{"compound": "monoclinic Zn2Sn2As3N", "space_group": "C2", "method": "HSE06 hybrid DFT", "theoretical band-gap energy [eV]": 0.27}
{"compound": "triclinic Hf3SnO8", "space_group": "P-1", "method": "HSE06 hybrid DFT", "theoretical band-gap energy [eV]": 5.30}
{"compound": "trigonal ordered Mg0.25Zn0.75O", "space_group": "P3m1", "method": "HSE06 hybrid DFT", "theoretical band-gap energy [eV]": 2.94, "experiment": "Mg0.25Zn0.75O (alloy, wurtzite, P63mc): band gap 3.8 eV (film, 300 K, optical absorption)"}
{"compound": "trigonal PtTe2", "space_group": "P-3m1", "system": "ISPIN = 1", "method": "r2SCAN meta-GGA", "theoretical band-gap energy [eV]": 0.00, "experiment": "PtTe2 (1T monolayer, P-3m1): band gap 0.51 eV (monolayer, film, scanning tunneling spectroscopy)"}
{"compound": "Mn2Mo3O8", "space_group": "P63mc", "method": "HSE06 hybrid DFT", "theoretical band-gap energy [eV]": 2.41}
{"compound": "tetragonal LiSm2GaO", "space_group": "P4/mmm", "method": "r²SCAN+rVV10", "remark": "4f levels left out", "theoretical band-gap energy [eV]": 0.00}
{"compound": "defect chalcopyrite HgGa2S4", "space_group": "I-4", "method": "HSE06 hybrid DFT", "theoretical band-gap energy [eV]": 2.66, "experiment": "band gap 2.79 eV (300 K, data interpreted as indirect gap, unpolarized, optical measurements)"}
{"compound": "triclinic V4O7", "space_group": "P-1", "method": "HSEsol", "theoretical band-gap energy [eV]": 1.38, "experiment": "band gap 0.15 eV"}
{"compound": "monoclinic CaLa2PtO6", "space_group": "P21/c", "method": "HSE06 hybrid DFT", "theoretical band-gap energy [eV]": 4.07}
{"compound": "Ba2YBiO6", "space_group": "Fm-3m", "method": "HSE06+D3", "theoretical band-gap energy [eV]": 4.32}
{"compound": "GaAlTe3", "space_group": "Cc", "method": "TASK", "theoretical band-gap energy [eV]": 1.48}
{"compound": "hexagonal CrN2", "space_group": "P63/mmc", "method": "r2SCAN meta-GGA", "theoretical band-gap energy [eV]": 0.75}
{"compound": "monoclinic Zn3(AsO4)2", "space_group": "P21/c", "method": "HSE06 hybrid DFT", "theoretical band-gap energy [eV]": 4.42}
{"compound": "ZnPdF6", "space_group": "R-3", "method": "HSE06 hybrid DFT", "theoretical band-gap energy [eV]": 3.92}
{"compound": "MgAgSb", "space_group": "I-4c2", "method": "HSE06 hybrid DFT", "theoretical band-gap energy [eV]": 0.30, "experiment": "band gap 0.16 eV (estimate from experiment)"}
{"compound": "tetragonal Rb2MgSiTe4", "space_group": "I-42m", "method": "HSE06 hybrid DFT", "theoretical band-gap energy [eV]": 2.24}
{"compound": "orthorhombic Sr3Ga2N4", "space_group": "Pnna", "method": "HSE06 hybrid DFT", "theoretical band-gap energy [eV]": 2.76}
{"compound": "tetragonal SiSe2", "space_group": "I-42d", "method": "G0W0 with spin-orbit coupling", "theoretical band-gap energy [eV]": 3.53, "experiment": "SiSe2 (phase not stated): band gap 2.4 eV"}
{"compound": "tetragonal ScMo", "space_group": "P4/nmm", "method": "r2SCAN meta-GGA", "theoretical band-gap energy [eV]": 0.00}
{"compound": "cubic antiperovskite Ca3BiN", "method": "r²SCANh", "theoretical band-gap energy [eV]": 1.19}
{"compound": "Zr4Cu2In5", "space_group": "P2/m", "method": "r2SCAN meta-GGA", "theoretical band-gap energy [eV]": 0.00}
{"compound": "hexagonal InGaO3", "method": "HSE06 hybrid DFT", "theoretical band-gap energy [eV]": 3.28, "experiment": "InGaO3 (β-Ga2O3 type, C2/m): band gap 3.3 eV (approximate)"}
{"compound": "rhombohedral LiLuTeS", "space_group": "R3m", "method": "r2SCAN meta-GGA", "theoretical band-gap energy [eV]": 1.33}
{"compound": "orthorhombic TlPbSe2", "space_group": "Pmmn", "method": "vdW-DF3-opt2", "theoretical band-gap energy [eV]": 0.00}